Calculated properties

Compound; Symmetry; Method; Result; observed
Cs2NaAlBr3F3; Fmm2; RS-DDH; computed electronic band gap 6.90 eV; -
tungsten oxytetrachloride (WOCl4); I4; DFT-LDA; volume 20.6 A^3/atom; volume = 23.94 Å³/atom (diffraction)